Co₂ZrGe₂ in I4/mmm, (110) plane strained biaxially by +1.6%, remaining dimensions unchanged by HSE → computed E_gap 0.0 eV
GaPbIO₆ in P312, (0001) plane strained biaxially by +1%, remaining dimensions unchanged by GW (G0W0@HSE06) → computed E_gap 4.4 eV
CdZnSSe in P3m1, -2.4% biaxial strain in the (0001) plane, other dimensions held by HSE → computed E_gap 2.3 eV; vs observed: Cd0.5Zn0.5S0.5Se0.5 (wurtzite, P63mc): band gap = 2.45 eV (film, 300 K, optical transmission)
Ag₂PbBr₄ in C2/m by LDA → computed E_gap 2.2 eV